Formula  Symmetry  Case  Functional  Remark  Average volume per atom [A^3/atom]  lab value
Y2GeO5  C2/c  -2.4% biaxial strain in the (100) plane  PBEsol  -  13.4  unstrained Y2GeO5 (C2/c): volume = 14.09 Å³/atom (300 K, diffraction)
BaCaNb2O6  Pmm2  -  PBEsol  -  13.1  -
monoclinic RuCo2NiSi8  C2/m, #12  -1% biaxial strain in the (010) plane  revPBE  -  13.7  -
rhombohedral Sc2InAlO6  R3, #146  R3 order with 46% unlike pairs  LDA  -  10.7  -
orthorhombic HfPtSi2  Pmn2_1, #31  -3.6% biaxial strain in the (001) plane  PET-OMAD-S (machine-learned potential)  -  14.8  -
InGaAlP3  P3m1  -  GFN1-xTB (tight binding)  -  23.2  -
CuIn5Se8  F-43m  -  PET-OMAD-S (machine-learned potential)  -  25.0  -
SrAl2TiO6  I-42m  -  SCAN  -  9.8  -
tetragonal HfSnGe2O8  I-4, #82  -0.8% uniaxial strain along [001]  PBEsol  -  10.3  -
monoclinic Ti2ZrMoC4  C2/m, #12  -0.5% biaxial strain in the (001) plane  PET-MAD-S 1.6 (machine-learned potential)  -  10.8  -
orthorhombic Ru2NiAl3  Pmmm, #47  +0.75% uniaxial strain along [100]  r²SCAN+rVV10  -  12.7  -
tetragonal KScSn2O6  P4/mmm, #123  -  PBEsol  -  12.8  -
hexagonal BaCa2Co6O12  P-6, #174  -  PBE+U  -  11.1  -
tetragonal Pb3STe2  I4/mmm, #139  +2.4% uniaxial strain along [001]  PBEsol  -  31.6  -
hexagonal Mn2PI  P-6m2, #187  -  vdW-DF-cx  not the ground state  18.4  -
tetragonal Co2NiSi6  I4/mmm, #139  -0.8% biaxial strain in the (110) plane  vdW-DF2  -  14.0  -
trigonal Sn3S2Se4  P-3m1, #164  P-3m1 order with 17% unlike pairs  PBE+D3(BJ)  -  24.5  -
WCrS2Se2  P3m1  -1% biaxial strain in the (0001) plane  PBE+D3(BJ)  -  17.5  -
cubic TiHfFe4  F-43m, #216  -  PBEsol  doubtful  12.9  -
tetragonal nickel oxide (NiO)  P4/nmm, #129  -  rev-vdW-DF2  -  10.4  NiO (Fm-3m): volume = 9.12 Å³/atom (diffraction)
rhombohedral Hf3Zr2N5  R-3m, #166  -  rSCAN  -  11.7  -
L12 TiZn3  -  +1% uniaxial strain along [110]  SevenNet-l3i5 (machine-learned potential)  -  15.2  unstrained TiZn3 (Pm-3m): volume = 15.20 Å³/atom (diffraction)
trigonal W2SSe3  P3m1, #156  -0.5% uniaxial strain along [1-100]  vdW-DF-C09  -  19.4  -
trigonal Ge2InGaTe5  P3m1, #156  -  rev-vdW-DF2  -  28.2  -